Simulation summary

1. hafnium oxide (Hf12O23) (Cm): r2SCAN net spin moment 0.0 μ_B/atom
2. ordered Hg0.125Cd0.875Te (F-43m): r2SCAN+rVV10 net spin moment 0.0 μ_B/atom
3. praseodymium rhodium mercury boride (PrRh4Hg2B2) (P-31m): r2SCAN (remark: 4f moments left out) net spin moment 0.0 μ_B/atom
4. CrICl (Cm): r2SCAN+U+rVV10 net spin moment 0.0 μ_B/atom
5. nickel pyrovanadate (P21/c): r2SCAN+rVV10 net spin moment 0.0 μ_B/atom
6. ruthenium rhodium phosphide (RuRh3P3) (Pnma): r2SCAN net spin moment 0.0 μ_B/atom
7. Cu2HgSnSeS3 (Cm): r2SCAN net spin moment 0.0 μ_B/atom
8. TcMg16As7N24 (Pm): r2SCANh net spin moment 0.0 μ_B/atom
9. potassium nickel silicide (KNi2Si2) (I4/mmm): r2SCAN net spin moment 0.0 μ_B/atom
10. vanadium molybdenum carbide (VMo2C2) (Cmcm): r2SCAN net spin moment 0.0 μ_B/atom
11. Mg6Nb5O21P (Cm): r2SCANh net spin moment 0.0 μ_B/atom
12. NiSe2O7 (P21): r2SCAN+U+rVV10 net spin moment 0.0 μ_B/atom
13. Mn-Ni-Al compound Mn2Ni3Al5 (C2/m): r2SCAN net spin moment 0.0 μ_B/atom [experimental value: Ni0.6Mn0.4Al (alloy, Pm-3m): saturation moment per atom 0.255 μB (4 K, vibrating sample magnetometry)]
14. TiHf17O19N11 (Cm): r2SCAN (remark: the magnetic order is undecided) net spin moment 0.0 μ_B/atom
15. GaGeSb (P-3m1): r2SCAN+rVV10 net spin moment 0.0 μ_B/atom
16. Ta5WCrC5 (Cm): r2SCAN net spin moment 0.0 μ_B/atom